Computed values

crystal & space group & system & experiment & functional & remark & result \\
\hline
Al₂O₃ & R3m, rhombohedral & neutral vacant oxygen site (site 1 of 3), 35-atom cell & undoped Al2O3 (sapphire, R-3c): band gap = 9.0 eV & DFT-HSE06 & - & computed widest gap near the Fermi level 4.637 eV; computed gap between filled and empty levels 4.637 eV \\
Cs₂HfF₆ & P-3, trigonal & - & - & revPBE & - & computed widest gap near the Fermi level 7.813 eV; computed gap between filled and empty levels 7.813 eV \\
ordered Hf₀.₅Zr₀.₅GeO₄ & I-4, tetragonal & - & - & DFT-PBE & - & computed widest gap near the Fermi level 3.949 eV; computed gap between filled and empty levels 3.949 eV \\
W2Mo2Se7Te & Pm & neutral Mo-on-Se antisite (site 2 of 7), 24-atom cell & - & rev-vdW-DF2 & - & computed widest gap near the Fermi level 0.243 eV; computed gap between filled and empty levels 0.039 eV \\
NaAuF₄ & I4/mcm, tetragonal & - & - & DFT-PBE & - & computed widest gap near the Fermi level 2.089 eV; computed gap between filled and empty levels 2.034 eV \\
ordered In₀.₅GaAl₀.₅O₃ & Cm, monoclinic & neutral vacant oxygen site (next to 2 Ga and 1 In), 30-atom cell & - & DFT-PBE & - & computed widest gap near the Fermi level 1.950 eV; computed gap between filled and empty levels 1.950 eV \\
ordered MoS₁.₅Se₀.₅ & P3m1, trigonal & neutral vacant sulfur site (site 3 of 3), 24-atom cell & MoS1.5Se0.5 (alloy, P63/mmc): optical gap = 1.79 eV (1 layer, photoluminescence) & DFT-HSE06 & - & computed widest gap near the Fermi level 0.574 eV; computed gap between filled and empty levels 0.574 eV \\
GaS & - & two-dimensional structure & - & HSE03 & - & computed widest gap near the Fermi level 3.096 eV; computed gap between filled and empty levels 3.096 eV \\
Al4As3Sb & Amm2 & neutral As vacancy (site 1 of 2), 32-atom cell & - & DFT-r2SCAN & - & computed widest gap near the Fermi level 0.284 eV; computed gap between filled and empty levels 0.000 eV \\
W2SSeTe2 & P3m1 & - & - & rev-vdW-DF2 & - & computed widest gap near the Fermi level 0.444 eV; computed gap between filled and empty levels 0.444 eV \\
HfSiC₂ & P3m1, trigonal & neutral silicon on the carbon site (next to 1 Hf and 3 Si), 32-atom cell & - & SCAN & - & computed widest gap near the Fermi level 0.700 eV; computed gap between filled and empty levels 0.700 eV \\
Al2PSb & P-4m2 & - & - & DFT-PBE & - & computed widest gap near the Fermi level 0.646 eV; computed gap between filled and empty levels 0.646 eV \\
ordered Cd₀.₅Zn₀.₅Te & P-4m2, tetragonal & neutral cadmium on the tellurium site, 32-atom cell & - & mBJ & doubtful: the k-points may have missed a band edge, or a crossing of bands & computed widest gap near the Fermi level 0.781 eV \\
half-Heusler YPtSb & - & - & band gap = 0.16 eV (high-temperature resistivity) & MS2 & - & computed widest gap near the Fermi level 0.546 eV; computed gap between filled and empty levels 0.546 eV \\
2H-WSe₂ & - & neutral selenium on the tungsten site, 24-atom cell & undoped WSe2 (2H, P63/mmc): band gap = 1.2 eV & r²SCANh & - & computed widest gap near the Fermi level 0.414 eV; computed gap between filled and empty levels 0.000 eV \\
ordered W₀.₇₅Mo₀.₂₅S₂ & P-6m2, hexagonal & antimony substitutional on sulfur (site 2 of 4), 1 in 24 & W0.75Mo0.25S2 (alloy, P63/mmc): band gap = 2.27 eV (1 layer, 300 K, scanning tunnelling spectroscopy) & DFT-r2SCAN & doubtful: the moment doesn't fit the electron count, so bands are partly filled on this k-mesh & computed widest gap near the Fermi level 0.803 eV; computed gap between filled and empty levels 0.000 eV \\